Calculated properties

formula  space group  case  measured  functional  remark  result
trigonal Cu7Ag2  P-31m, no. 162  -  -  DFT (PBEsol)  without LO-TO splitting  highest optical phonon frequency at Γ 235 1/cm
monoclinic Ga2In3Te5  C2/m, no. 12  -  -  hybrid DFT (HSE06)  -  density of electronic states g(E) within roughly 0.4 eV on either side of the Fermi level 0.362 states/eV per atom
Mg2Pb3S5  C2/m  Ga substituting for Pb (site 1 of 2), 1 in 12  -  TASK  doubtful  computed maximum bandgap in the neighbourhood of the Fermi energy 0.562 eV
orthorhombic Mo4W3Ta  Pmmm, no. 47  neutral Mo vacancy (VMo) (next to 8 W), 32-atom cell, μi = μi(pure element)  -  r2SCAN+SOC  -  defect formation energy 3.82 eV
Sn7Ge9  Cm  neutral Ge vacancy (site 3 of 9), 48-atom cell  -  DFT (r2SCAN)  -  computed energy gap between occupied and unoccupied states 0.000 eV
Ni2AgCu5  Pmm2  (110) surface, 10.4 Å film  -  SevenNet-0 (machine-learned potential)  -  surface formation energy 1.21 J/m^2
tetragonal SnZnPb2Te4  P4/mmm, no. 123  -  -  hybrid DFT (HSE06)  doubtful  density of electronic states g(E) within roughly 0.4 eV on either side of the Fermi level 0.172 states/eV per atom
rhombohedral In3RhCa2  R-3m, no. 166  Sr dopant on a Ca site (SrCa), 1-in-8 replacement  -  DFT (r2SCAN)  -  a 5.934 Å; cell length c 13.89 Å; average of the 16 shortest interatomic distances from the doping site 3.495 Å; relative change in volume per atom 1.117 %
L21 AlRu2Nb  -  -  a = 6.135 Å (diffraction)  DFT (r2SCAN)  -  a 6.154 Å
NbSeI  F-43m  (110) surface, 9.4 Å film  -  HSE03+SOC  doubtful: this k-mesh is coarse for a metal  ionization energy 5.01 eV
Cs2MgCdAs2  P-4m2  -  -  DFT (r2SCAN)  -  elastic constant C44 12.28 GPa; Poisson's ratio (Voigt–Reuss–Hill average) 0.210; longitudinal sound speed in the polycrystalline material 2.963 km/s; polycrystalline transverse sound velocity 1.794 km/s; Debye temperature from elastic constants 187.0 K
orthorhombic Cu3Sr2O5  Cmmm, no. 65  Li dopant on a Cu site (LiCu) (site 1 of 2), 1-in-12 replacement  -  DFT (r2SCAN)  -  substitutional energy -1.95 eV
tetragonal WFe5Si4  P4/mmm, no. 123  (1 1 0) surface plane, t_film = 5.8 Å  -  DFT (PBEsol)  -  electron work function 4.91 eV
tetragonal Fe3Mn  P4/mmm, no. 123  (1 1 0) surface plane, t_film = 7.8 Å  -  DFT (PBEsol)  -  total magnetic moment per atom 1.98 Bohr magnetons per atom
ScRhCuSi2  I-4m2  neutral Si-on-Rh antisite, 25-atom cell  -  hybrid DFT (HSE06)  -  density of electronic states g(E) within roughly 0.4 eV on either side of the Fermi level 0.349 states/eV per atom
orthorhombic MoWS3Se  Imm2, no. 44  neutral W vacancy (VW), supercell size: 24 atoms  -  r2SCAN+D3(BJ)  -  average nearest-neighbor outward relaxation at the defect site 0.008 Å; max. displacement of host atoms 0.452 Å